DFT results

Formula & Symmetry & System & Method & Remark & Result & measured \\
\hline
In$_{2}$CS (11$\bar{2}$0) surface & P3m1, trigonal & 3.8 Å film & DFT (PBE) & - & E$_{vac}$ − E$_{VBM}$ 5.0 eV & - \\
AgCrSe$_{2}$ & R3m, rhombohedral & Cu$_{\mathrm{Ag}}$ defect, 1 in 7 & r2SCAN meta-GGA & - & total spin moment per cell 21 Bohr magnetons; largest on-site spin moment 3.173 Bohr magnetons & - \\
SrRuO$_{3}$ & Imma, orthorhombic & - & DFT-LDA & - & density of states within about 0.4 eV of the Fermi energy 0.666 states/eV per atom; spin polarization ratio near the Fermi energy -9.74 %; largest on-site spin moment 0.898 Bohr magnetons & SrRuO3 (perovskite, Pnma): ordered moment = 1.4 μB (for Ru, neutron diffraction) \\
Z-phase NbCrN (100) surface & - & 4.5 Å film & RPBE & doubtful & density of states within about 0.2 eV of the Fermi energy 0.867 states/eV per atom & - \\
Os & P6$_{3}$/mmc, hexagonal & Ir$_{\mathrm{Os}}$ defect, 1 in 36 & r2SCAN meta-GGA & - & substitution energy E$_{sub}$ -0.1 eV & - \\
Li4Cl3Br & R-3m & - & r2SCAN+D3(BJ) & doubtful: it includes the strain energy of another functional's geometry & enthalpy of formation -2.1 eV per atom & - \\
NiSi & Pmmn & (110) surface, 4.4 Å film & DFT-LDA & - & electron work function 5.1 eV & NiSi (Pnma): work function = 4.84 eV \\
Ga4TeSeS2 & - & atomically thin sheet & r2SCAN meta-GGA & - & a-axis lattice constant 3.768 Å; lattice parameter b 6.502 Å; geometric thickness (center to center of the outermost atoms) 4.852 Å & - \\
Sb$_{4}$S$_{3}$Te$_{3}$ (010) surface & C2/m, monoclinic & 4.1 Å film & PW91 & doubtful: it includes the strain energy of another functional's geometry & specific surface energy 0.2 J/m² & - \\
SnGeSb$_{4}$Te$_{4}$S$_{4}$ & Cm, monoclinic & - & DFT-LDA & - & volume per atom 27 A^3/atom & - \\
IrAsI & P3m1 & - & optB88-vdW & - & density of states within about 0.2 eV of the Fermi energy 0.583 states/eV per atom; average band velocity magnitude at E$_{F}$ 4.164 10⁵ m/s & - \\
GeSb$_{2}$Te$_{4}$ & R$\bar{3}$m, rhombohedral & - & PBE+rVV10L & doubtful: it includes the strain energy of another functional's geometry & enthalpy of formation 0.0 eV per atom & formation enthalpy = -79.14 kJ/mol (layered tetradymite-like, 298 K, silver-saturated, extrapolated from 455-505 K, EMF of galvanic cells) \\
HfCoNiSi$_{2}$ & P4/nmm, tetragonal & - & PET-OMat-S (machine-learned potential) & - & enthalpy of formation -0.8 eV per atom & - \\
Ge$_{2}$SSe & Pmc2$_{1}$, orthorhombic & isolated sheet, 3 layers & rev-vdW-DF2 & - & computed band-gap energy 0.9 eV & bulk Ge2SSe (alloy, Pnma): band gap = 1.28 eV (optical absorption) \\
As$_{2}$Se$_{2}$S & C2/m, monoclinic & - & PBE+D3(BJ) & - & hole effective mass (harmonic mean over directions) 0.204 m_0; highest Γ-point phonon frequency of the simulation cell 295.9 cm⁻¹; excess enthalpy over a mechanical mixture of C2/m As$_{2}$Se$_{3}$ and C2/m As$_{2}$S$_{3}$ 12.72 meV per atom & - \\
HfVSi & P4/nmm, tetragonal & - & rev-vdW-DF2 & - & density of states within about 0.4 eV of the Fermi energy 0.480 states/eV per atom & - \\
Mg$_{2}$CdZnO$_{4}$ (11$\bar{2}$0) surface & R$\bar{3}$m, rhombohedral & 6.1 Å film & DFT (PBEsol) & - & specific surface energy 1.7 J/m² & - \\
Ge2Si3 & C2/m & Mg substituting for Si (site 2 of 3), 1 in 18 & DFT (PBE) & - & substitution energy E$_{sub}$ 1.9 eV & - \\
rutile-type SiO$_{2}$ (100) surface & - & 10.6 Å film & r2SCAN meta-GGA & - & specific surface energy 1.3 J/m² & SiO2 (amorphous): mean surface energy = 0.259 J/m² (296 K, surface enthalpy, dried precipitated silica gel, heat of solution calorimetry) \\
ScInAl$_{2}$N$_{4}$ & R$\bar{3}$m, rhombohedral & - & DFT (PBE) & - & volume per atom 10 A^3/atom & - \\
ZrHfO4 & I-4m2 & neutral Zr vacancy, 30-atom cell & DFT (PBEsol) & - & total spin moment per cell 4 Bohr magnetons; largest on-site spin moment 0.502 Bohr magnetons & - \\
InGa$_{3}$As$_{2}$Sb$_{2}$ (11$\bar{2}$0) surface & P3m1, trigonal & 10.7 Å film & r2SCAN+D3(BJ) & doubtful: it includes the strain energy of another functional's geometry & specific surface energy 0.5 J/m² & - \\
TaNbS4 & Cm & - & PET-MAD-S 1.6 (machine-learned potential) & doubtful: it includes the strain energy of another functional's geometry & enthalpy of formation -1.2 eV per atom & - \\
WIr3O8 & Cmmm & - & DFT (PBE) & - & a-axis lattice constant 6.481 Å; lattice parameter b 6.549 Å; c 6.330 Å & - \\